NaHg₂, thin film exposing the (101̄0) face, thickness ≈ 14 Å, Ag substituted for the outermost Hg by PBEsol => work function Φ 4.00 eV
Sn₃H, atomically thin sheet, outermost H replaced by F by PBEsol (remark: doubtful: the k-points may have missed a band edge, or a crossing of bands) => ionization potential (IP) 6.89 eV
NbNiAl₂ (space group I4̄m2, tetragonal), substitutional tin impurity at the aluminum site (site 1 of 2), 1 in every 18 substituted by r2SCAN (remark: doubtful: it includes the strain energy of another functional's geometry) => substitutional energy 1.06 eV
alpha-quartz SiO₂ (0001) surface, 10.9 Å thick by PBEsol+D3 => theoretical band gap Eg 3.77 eV [experimental value: bulk SiO2 (quartz, P3121): band gap 9.0 eV (approximate)]
NiCu₂Al (space group P3m1, trigonal) by PBE => V/N 12.4 Å3/atom
CoIrCl₆ (space group C2, monoclinic), atomically thin sheet, thickness 1 layer by LDA => ionization potential (IP) 6.48 eV
fcc Sc by r2SCAN => bulk modulus B 52 GPa [experimental value: Sc (α, hcp, P63/mmc): bulk modulus 56.7 GPa (300 K)]
In₂Ga₂Te₃Se (space group Fmm2, orthorhombic) by PET-OMAD-S (machine-learned potential) => highest zone-center phonon frequency of the computed cell 234.1 cm-1
MnSeO₃ (100) surface (space group Pnma, orthorhombic), 6.0 Å thick by HSE06 (remark: not the ground state) => maximum site-projected spin moment 4.574 μ_B
Ga5AlP6 (space group Pm), neutral Ga interstitial, 24-atom cell, from the pure elements by PBE+D3(BJ) (remark: doubtful: it includes the strain energy of another functional's geometry) => formation energy E_f 3.79 eV
w-InN by LDA => ΔEf -0.21 eV per atom [experimental value: formation enthalpy -4.8 kcal/mol (298 K)]
monoclinic HfO2 (space group P21/c), (010) surface, 10.4 Å film by HSE06@PBE => electron affinity (EA) 1.60 eV [experimental value: HfO2 (phase not stated): electron affinity 2.7 eV]
NiAs-type VP (101̄0) surface (space group P6₃/mmc, hexagonal), 10.9 Å thick by PET-OMat-S (machine-learned potential) => surface energy 1.59 J/m²
BiSi₂NbO₈ (space group I4̄m2, tetragonal), substitutional phosphorus impurity at the oxygen site (2-fold site), 1 in every 24 substituted by LAK => theoretical HOMO-LUMO energy gap ΔEHL 0.605 eV
W₂MoSi₆ (100) surface (space group Fmmm, orthorhombic), 4.6 Å thick by PBE => surface energy 2.20 J/m²
Mn₃Ir (0001) surface (space group P6₃/mmc, hexagonal), 8.0 Å thick by PBE (remark: doubtful: it includes the strain energy of another functional's geometry) => surface energy 2.62 J/m²
MgBi (space group P6̄m2, hexagonal), substitutional indium impurity at the bismuth site, biaxial ε∥ = +1% on (0001), doping level 1/18 by PBEsol => unit-cell parameter a 3.683 angstrom, cell length c 4.569 angstrom, ⟨dNN⟩ (dopant site, 6-fold coordination) 3.056 angstrom, volumetric strain based on volume per atom 0.259 %
LiAgTa2O6 (space group R32) by r2SCAN => electron band mass 0.63 m_e
TiTaC2 (space group P4/mmm), (110) surface, 13.3 Å film by PBE => density of states within about 0.2 eV of the Fermi energy 0.312 states/eV per atom
antifluorite Mg₂Ge by PBE => theoretical direct gap Eg,dir 0.967 eV [experimental value: smallest direct gap 1.64 eV]
KLaRuO₄ (space group I4mm, tetragonal), substitutional nitrogen impurity at the oxygen site (next to 1 Ru), doped with 25% nitrogen and biaxially strained by +3% in the (001) plane by PBE => density of states within about 0.4 eV of the Fermi energy 0.816 states/eV per atom
Pb2MoWO8 (space group I-4) by PBEsol => electron band mass 1.02 m_e
MoSeTe (space group P2₁/m, monoclinic), atomically thin sheet, thickness 1 layer by LDA => work function Φ 4.87 eV
HgTe (space group F4̄3m, cubic) by LDA (remark: doubtful) => arithmetic mean of the Voigt and Reuss shear moduli 13.07 GPa, Young's modulus E in the Hill approximation 35.84 GPa, elastic stiffness coefficient c11 55.90 GPa, elastic stiffness coefficient c12 41.82 GPa, elastic stiffness coefficient c44 19.75 GPa, Poisson's ratio (Hill) 0.372 [experimental value: shear modulus 14.7 GPa, Young's modulus 39.4 GPa (290 K, Hill average from single-crystal stiffnesses), C11 54.8 GPa (zincblende, 290 K), C12 36.76 GPa (single crystal, 290 K, ultrasonic), C44 21.1 GPa (single crystal), Poisson's ratio 0.344 (isotropic average of measured elastic constants)]
PtP2SnSe6 (space group C2), sheet, 1 layer by r2SCAN (remark: doubtful: it includes the strain energy of another functional's geometry) => ΔEf -0.20 eV per atom
Fe₂PtPd (110) surface (space group P4/mmm, tetragonal), 7.7 Å thick by PBE => density of states within about 0.2 eV of the Fermi energy 0.995 states/eV per atom, degree of spin polarisation around EF -62.60 %, maximum site-projected spin moment 3.138 μ_B
trigonal Se (space group P3221), P substituting for Se, 3.7% P by PBE+D3(BJ) => unit-cell parameter a 4.053 angstrom, cell length c 5.056 angstrom, ⟨dNN⟩ (dopant site, 2-fold coordination) 2.324 angstrom, volumetric strain based on volume per atom -1.197 %
Sr₄ZrTiMn₂O₁₂ (space group I4/mmm, tetragonal) by LDA (remark: not the ground state; doubtful) => density of states within about 0.4 eV of the Fermi energy 0.145 states/eV per atom, degree of spin polarisation around EF 81.89 %
Mo2S2SeTe (space group P3m1), neutral Se-on-Mo antisite (next to 3 S and 3 Te), 24-atom cell, from the pure elements by SevenNet-l3i5 (machine-learned potential) (remark: doubtful: it includes the strain energy of another functional's geometry) => formation energy E_f 4.08 eV
TaNbC₂ (110) surface (space group P4/mmm, tetragonal), 6.6 Å thick by LDA => mean NN distance 2.133 angstrom, height difference between the highest and lowest nuclei in the film 4.569 angstrom, shortest interatomic distance d_min 2.056 angstrom
Al₂TeSe, atomically thin sheet by PBE0@PBE => theoretical max. energy gap near EF 2.936 eV, theoretical HOMO-LUMO energy gap ΔEHL 2.936 eV
Pb₃Se₂Te (space group Immm, orthorhombic), neutral selenium-on-lead antisite defect (site 1 of 2), supercell size: 30 atoms, reference: pure elements by r2SCAN (remark: doubtful) => formation energy E_f 1.95 eV